Simulation summary

Within DFT-HSE06, RbKNa2S2 (P4mm) (remark: doubtful: it includes the strain energy of another functional's geometry) is found to have a KNaS–RbNaS mixing energy (P4/nmm endmembers as reference) of 3.610 meV per atom.
RbHgScF6 (P312) (+2.4% uniaxial deformation along [11-20], cell otherwise fixed) was studied in DFT-PBEsol (remark: without LO-TO splitting), where its highest-frequency Γ mode without LO–TO splitting equals 465 cm⁻¹.
MgNi4Sb (F-43m) was studied in PET-OMat-S (machine-learned potential), where its formation enthalpy equals -0.12 eV atom⁻¹.
Within rev-vdW-DF2, nitrogen (N) (P6_3/mmc) (0.5 GPa) (remark: without LO-TO splitting) is found to have a highest-frequency Γ mode without LO–TO splitting of 2344 cm⁻¹. In the lab, N2 (Pa-3) at ambient pressure shows a highest zone-centre phonon of 2328 cm⁻¹ (Raman).
CsIF (I4/mmm) was studied in DFT-r2SCAN, where its direction-averaged hole mass mh (harmonic mean) equals 1.520 m_0.
Within revTPSS, ScLu2AlO6 (C2/m) is found to have a calculated minimum direct band gap of 3.756 eV.
zinc-blende aluminum phosphide was studied in RPA@r2SCAN, where its formation enthalpy equals -0.82 eV atom⁻¹. In experiments on AlP (F-43m), the formation enthalpy is -164.4 kJ/mol (zincblende, 298.15 K).
Nb2B (R-3m) (in the Zr2B lattice) was studied in DFT (LDA), where its density of states within about 0.2 eV of the Fermi energy equals 1.127 states/eV per atom.
InGa2Ge (R-3m) was studied in DFT-PBEsol, where its lowest zone-center optical phonon frequency (negative if imaginary) equals 11.14 cm⁻¹.
ordered ZrS1.5Te0.5 (P3m1) was studied in DFT (LDA), where its density of states within about 0.2 eV of the Fermi energy equals 0.248 states/eV per atom.
NaAg2AlF6 (R-3) was studied in DFT-r2SCAN (remark: doubtful), where its direction-averaged hole mass mh (harmonic mean) equals 5.353 m_0.
ordered Sn0.2Ge0.8 (C2/m) was studied in DFT-r2SCAN, where its average distance between Ge and its 4 nearest neighbours equals 2.517 angstrom.
Within DFT (LDA), trichromium silicide (Cr3Si) (Fm-3m) (remark: doubtful; without LO-TO splitting) is found to have a highest-frequency Γ mode without LO–TO splitting of 404 cm⁻¹.
Within DFT-HSE06, LaLuAg2O2 (Imma) is found to have a formation enthalpy of -2.05 eV atom⁻¹.
In4AlN5 (I-4m2) was studied in DFT (LDA) (remark: doubtful: the gap is so narrow that the bands may be inverted), where its direction-averaged hole mass mh (harmonic mean) equals 0.113 m_0.
AgCu3Ga2 (P3m1) was studied in DFT-PBEsol, where its bulk elastic modulus equals 121 GPa.
Ti3Zn2Ga (P4/mmm) (-1.5% isotropic strain within the (001) plane) was studied in AM05, where its density of states within about 0.2 eV of the Fermi energy equals 0.954 states/eV per atom, its strain-induced change in total energy equals 3.098 meV per atom and its average in-plane stress (tensile positive) equals -2.245 GPa.
MgCa2F6 (P-31m) was studied in DFT-PBEsol (remark: without LO-TO splitting), where its highest-frequency Γ mode without LO–TO splitting equals 426 cm⁻¹.
Within HISS, monoclinic copper germanium sulfide is found to have a calculated VBM–CBM gap of 2.02 eV. In the lab, it shows a band gap of 1.65 eV (powder, 295 K, quantum-efficiency edge).
Within DFT-PBEsol, BaSbAsO6 (P312) (4 GPa) is found to have a lowest zone-center optical phonon frequency (negative if imaginary) of 105.2 cm⁻¹.
Within DFT-HSE06, YHfAu4 (P4/mmm) (remark: doubtful: it includes the strain energy of another functional's geometry) is found to have a formation enthalpy of -0.75 eV atom⁻¹.
ZnTeO4 (P2/c) (+2.4% isotropic strain within the (010) plane) was studied in DD-PBE0+SOC, where its calculated VBM–CBM gap equals 3.29 eV.
Within GW (G₀W₀@HSE06), BP (P-6m2) (-3% uniaxial strain along [1-100], other dimensions held) is found to have a calculated minimum direct band gap of 1.334 eV. In experiments on BP (F-43m), the smallest direct gap is 4.25 eV (film, photo- and electroreflectance).
TiRuCuSn (I-4m2) was studied in OFR2, where its average volume per atom equals 15.1 Å³ per atom.